CdMgSe3Zn [P3m1, no. 156] by PBEsol => mass per unit volume 4.750 g/cm^3, average nearest-neighbour interatomic distance 2.520 Å, lattice parameter along the a axis 4.156 Å, length of lattice vector c 10.26 Å, average Se-site bond length (4 nearest neighbors) 2.554 Å
NiAu4 [Im-3m], on the lattice of NiHg4 by WC (remark: doubtful) => DOS within ~0.2 eV of EF 0.851 states/eV per atom
BrGeI2Tl [Cm, no. 8], using the CsGeBrI2 cell parameters by WC => calculated direct band gap 0.712 eV
In4SbAs3 [P-43m] by PET-MAD-S 1.6+D3(BJ) (machine-learned potential) => B0 54 GPa
ordered W0.5Mo0.5 [P21/m, no. 11] by PBE+rVV10L => calculated bandgap energy 0.00 eV
AlGaInN3 [P3m1, no. 156] by PBEsol => VRH shear modulus G 82.20 GPa, Young's modulus (Voigt–Reuss–Hill average) 212.1 GPa, elastic modulus C11 295.8 GPa, elastic modulus C12 104.7 GPa, elastic modulus C13 88.91 GPa
ClO4PSn2 [Ama2, no. 40] by PBEsol => reciprocal of the direction-averaged inverse hole effective mass 0.656 m0
B2 NiTi [Pm-3m, no. 221], external pressure of 9 GPa by TPSS => average volume per atom 12.6 A^3/atom; vs measured: NiTi (P21/m) at ambient pressure: volume = 13.73 Å³/atom (diffraction)
K2NiF4-type Ba2S4Zr by PBE => lattice parameter along the a axis 4.999 Å, length of lattice vector c 15.88 Å, mass per unit volume 4.134 g/cm^3, average nearest-neighbour interatomic distance 2.697 Å; vs measured: a = 4.854, c = 15.911 Å (single crystal, 100 K, single-crystal X-ray diffraction)
MgO2Sn [Imma, no. 74], -3.6% axial strain along [010] at fixed cross-section by PBE+D3(BJ) => calculated direct band gap 1.626 eV
ordered Cd0.5Zn0.5Te [P-4m2, no. 115] by PBEsol => average volume per atom 31.0 A^3/atom
BaAl2HfO6 [P4/mmm] by MACE-MPA-0 (machine-learned potential) (remark: without LO-TO splitting) => highest optical phonon frequency at Γ 842 cm-1